Simulation summary

* Ba$_{2}$ScGaO$_{4}$F$_{2}$ [I4/mmm, no. 139]: r2SCAN+rVV10 bulk modulus 137 GPa
* Sc$_{3}$Al$_{2}$N$_{5}$ [I4/mmm, no. 139]: DFT-PBE hole mass (harmonic mean over directions) 0.327 m_e
* PdNi [C2/m], (100) surface, 8.5 Å film: DFT-PBEsol work function 5.21 eV
* Zr2Ti3N5 [R-3m], neutral Ti vacancy (site 1 of 2), 40-atom cell: DFT (r2SCAN) density of states within about 0.4 eV of the Fermi level 0.349 states/eV per atom
* orthorhombic magnesium metasilicate perovskite: SevenNet-0+D3(BJ) (machine-learned potential) formation energy -2.77 eV per atom; vs measured: formation enthalpy -1445.1 kJ/mol (perovskite (orthorhombic), 298 K)
* AlSb [I-4m2], (100) surface, 10.9 Å film: DFT (LDA) density of states within about 0.2 eV of the Fermi level 0.428 states/eV per atom
* diiron boride (Fe$_{2}$B) [I4/mcm, no. 140], (101) facet, 4.8 Å film: SevenNet-0 (machine-learned potential) surface energy 3.12 J/m²
* TiTaSi$_{4}$ [Amm2, no. 38], point defect V$_\text{Si}$ (q = 0) (site 3 of 4), 30-atom cell: DFT (r2SCAN) mean outward shift of the defect site's first shell of neighbours -0.023 Å, largest shift of a host atom 0.134 Å
* Zr3TaC4 [Pm-3m]: DFT-PBEsol density of states within about 0.4 eV of the Fermi level 0.221 states/eV per atom, shear modulus (Hill average) 190.7 GPa, Young's modulus (Hill average) 460.5 GPa, Poisson's ratio (Hill average) 0.208, longitudinal speed of sound in a polycrystal 7.778 km/s, transverse speed of sound in a polycrystal 4.725 km/s
* silver thioarsenite (Ag$_{3}$AsS$_{3}$) [R3c, no. 161], point defect Pb$_\text{As}$, 1 in 4: PBE+D3 (remark: doubtful: it includes the strain energy of another functional's geometry) substitution energy -0.02 eV
* Hf$_{2}$SnS$_{3}$Se$_{3}$, 2D form: LAK ionization energy 6.30 eV
* Sc$_{5}$GaN$_{6}$ [P$\bar{3}$m1, no. 164], point defect V$_\text{N}$ (q = 0) (site 3 of 3), 48-atom cell: DFT (r2SCAN) mean outward shift of the defect site's first shell of neighbours 0.058 Å, largest shift of a host atom 0.062 Å
* RuPtAl$_{2}$ [Fm$\bar{3}$m, no. 225], point defect Cu$_\text{Pt}$, 1 in 8: DFT-PBEsol density of states within about 0.4 eV of the Fermi level 0.323 states/eV per atom
* Al$_{2}$PSb [R3m, no. 160], (11$\bar{2}$0) facet, 12.4 Å film: PBE0@PBE ionization energy 5.56 eV
* NbW$_{2}$MoSe$_{8}$ [P$\bar{6}$m2, no. 187]: DFT (r2SCAN) density of states within about 0.4 eV of the Fermi level 0.226 states/eV per atom
* AuGa, (001) film, about 9 Å thick, with Zn for the outermost Ga: DFT-PBEsol computed band gap 0.00 eV
* WSiC$_{2}$ [P3m1, no. 156], point defect N$_\text{C}$ (next to 3 Si and 1 W), 1 in 16: DFT-PBE density of states within about 0.4 eV of the Fermi level 0.328 states/eV per atom
* W$_{3}$Ag [Pm$\bar{3}$m, no. 221], (111) facet, 4.6 Å film: BLYP work function 4.07 eV
* Pb$_{4}$SnSeTe$_{4}$ [Imm2, no. 44]: DFT-PBE formation energy -0.40 eV per atom
* zincblende indium antimonide: DFT-PBEsol volume 34.3 Å³ per atom; vs measured: volume 34.12 Å³/atom (diffraction)
* delafossite silver indium oxide [R$\bar{3}$m, no. 166], point defect V$_\text{In}$ (q = 0), 28-atom cell, from the pure elements: DFT-PBE formation energy 6.90 eV
* Si$_{3}$CGe$_{2}$ [Imm2, no. 44], (100) facet, 3.6 Å film: DFT (LDA) ionization energy 5.12 eV
* hexagonal Ta5Si3 [P63/mcm], neutral N interstitial, 32-atom cell: DFT-PBEsol density of states within about 0.4 eV of the Fermi level 0.472 states/eV per atom
* WC-type niobium nitride, (11$\bar{2}$0) facet, 5.9 Å film: DFT (r2SCAN) density of states within about 0.2 eV of the Fermi level 0.586 states/eV per atom
* InGaZnO4 [R3m]: DFT (LDA) computed band gap 1.29 eV; vs measured: InGaZnO4 (R-3m): band gap 3.27 eV (powder, optical gap)
* H2CuSO5 [P-1], sheet, 1 layer: PBE+D3(BJ) ionization energy 6.86 eV
* zinc tungstate (ZnWO$_{4}$), (001)-oriented film, about 7 Å thick, with Se for the outermost O: hybrid DFT (HSE06) electron affinity 4.47 eV
* silver copper sulfide (AgCuS) [Cmcm, no. 63], (100) facet, 7.8 Å film: DFT-PBEsol surface energy 0.30 J/m²
* HfSn3Se8 [P-3m1], sheet, 1 layer: PBE+D3(BJ) cleavage energy 0.37 J/m²
* cesium dichloroiodide (CsICl$_{2}$) [R$\bar{3}$m, no. 166], (10$\bar{1}$0) facet, 7.2 Å film: DFT (r2SCAN) electron affinity 3.66 eV
* argutite (germanium dioxide), (001) facet, 7.2 Å film: DFT-PBEsol (remark: doubtful) shortest distance between two atoms 1.791 Å
* YSc$_{4}$N$_{5}$ [I4/m, no. 87]: PET-MAD-S 1.6 (machine-learned potential) shear modulus (Hill average) 151.4 GPa, Young's modulus (Hill average) 354.3 GPa, elastic constant C11 382.4 GPa, elastic constant C12 77.47 GPa, elastic constant C13 78.76 GPa, elastic constant C33 375.3 GPa